Simulation summary

- hexagonal LaBr3 [P63/m], (0001) surface, 6.7 Å film: HSE06 electron affinity 2.9 eV
- (001) Sc2Y3 surface [No. 15], 8.3 Å thin film: N12 work function 2.9 eV
- Al3B5P5As3 [No. 156], point defect Ti_Al (site 2 of 3), substituted fraction x = 1/9: MACE-MPA-0 (machine-learned potential) substitution energy -0.2 eV
- Zn5HgS3Se3 [No. 25], point defect V_Se⁰ (site 2 of 3), relative to the pure elements, supercell of 24 atoms: PBEsol defect formation energy 3.1 eV
- ordered Y3Sc0.5Ga0.5N4 [No. 166], point defect V_Y⁰ (site 2 of 3), 48-atom supercell: r2SCAN+rVV10 (remark: doubtful: the moment doesn't fit the electron count, so bands are partly filled on this k-mesh) calculated widest gap near the Fermi level 0.881 eV, calculated gap between filled and empty levels 0.000 eV
- LiH2N [No. 15], ultrathin sheet, 1 monolayer: HISS ionization potential 5.8 eV
- (100) ZrCaP surface [No. 129], 18.5 Å thin film: PBEsol density of states within about 0.2 eV of the Fermi level 0.576 states/eV per atom
- monazite-type SrSeO4, point defect Sc_Sr, substituted fraction x = 1/4: LAK net spin moment of the cell 1 μB, largest spin moment on one atom 0.327 μB
- SrCa2Au3 [P4/mmm]: r2SCAN volume 25 Å³ per atom
- (110) RuNaRb2F6 surface [No. 225], 12.0 Å thin film: r2SCAN+D3(BJ) net moment 0.1 μB per atom
- (001) Zn2Ag6Au surface [No. 12], 9.5 Å thin film: r2SCAN density of states within about 0.2 eV of the Fermi level 0.263 states/eV per atom
- In7Te [No. 225], point defect In_Te⁰, Te-rich limit, 32-atom supercell: r2SCAN defect formation energy 0.3 eV
- zincblende HgSe, point defect P_Se, substituted fraction x = 1/27: r2SCAN+SOC (remark: doubtful: it includes the strain energy of another functional's geometry) substitution energy 1.2 eV
- (010) Pd5V surface [No. 65], 22.8 Å thin film: r2SCAN surface energy 1.5 J/m²
- SmN [No. 225]: MACE-MPA-0 (machine-learned potential) longitudinal speed of sound in a polycrystal 5.892 km/s, transverse speed of sound in a polycrystal 3.534 km/s, elastic Debye temperature 459.0 K
- AlB2-type NbB2, point defect Er_Nb, substituted fraction x = 1/8: r2SCAN density of states within about 0.4 eV of the Fermi level 0.332 states/eV per atom, spin polarisation near the Fermi level -11.97 %, net spin moment of the cell 2.509 μB, largest spin moment on one atom 2.795 μB
- AgCsSe4 [No. 19], point defect V_Se⁰ (next to 2 Ag and 1 Se), 24-atom supercell: HSE06 calculated widest gap near the Fermi level 1.891 eV, calculated gap between filled and empty levels 1.891 eV [experimental value: undoped AgCsSe4 (P212121): band gap 1.63 eV (optical diffuse reflectance)]
- AlAg [No. 221]: r2SCAN (remark: doubtful) density of states within about 0.4 eV of the Fermi level 0.432 states/eV per atom
- (001) Al6NbTi5 surface [No. 71], 5.9 Å thin film: rev-vdW-DF2 work function 4.2 eV
- (110) ordered Mg0.5Cd0.5Te surface [No. 26], 11.9 Å thin film: MACE-MPA-0+D3(BJ) (machine-learned potential) surface energy 0.4 J/m²
- ScLuB2O6 [No. 148], point defect V_O⁰, 40-atom supercell: HSE06 calculated widest gap near the Fermi level 3.828 eV, calculated gap between filled and empty levels 3.828 eV
- AlMn2B2 MAB phase: PBEsol+DMFT largest lasting moment of a d shell in the paramagnet 0.455 μB, largest instantaneous moment of a d shell 1.865 μB, mass enhancement of the quasiparticles 1.624
- (10-10) In3Pd2Ca3Ge surface [No. 189], 19.7 Å thin film: HSE12s calculated band gap 0.0 eV
- (101) NiZr4P surface [No. 124], 6.1 Å thin film: HSE06 calculated band gap 0.0 eV
- Hf2Te3 [No. 148], point defect N_i⁰, 30-atom supercell: LDA density of states within about 0.4 eV of the Fermi level 0.458 states/eV per atom
- (110) Rh5Fe4Mg surface [No. 123], 6.3 Å thin film: LDA work function 4.8 eV
- Ca4Cu8SiGeAs6 [I-42m]: PBEsol density of states within about 0.4 eV of the Fermi level 0.273 states/eV per atom, highest zone-centre vibration of the computed cell 274.8 cm⁻¹, energy of mixing from Ca2Cu4GeAs3 and Ca2Cu4SiAs3 in the P-4m2 structure -0.939 meV/atom
- ordered Sr0.5Ca0.5ZnSi [No. 164], point defect Zn_Si⁰, 24-atom supercell: PBEsol density of states within about 0.4 eV of the Fermi level 0.355 states/eV per atom
- Ga2Al3AsSb4 [Cm]: LDA mean electron mass 0.04 electron masses
- GaIr4La2As3 [No. 115], point defect V_La⁰, 30-atom supercell: r2SCAN mean outward shift of the defect site's first shell of neighbours -0.022 Å, largest shift of a host atom 0.105 Å
- AlY, film with its surfaces parallel to the (001) planes, thickness ≈ 11 Å: HISS density of states within about 0.2 eV of the Fermi level 0.602 states/eV per atom
- ordered PdSe0.5Te1.25S0.25 [No. 1]: rVV10 mean distance from Te to its nearest neighbour 2.677 Å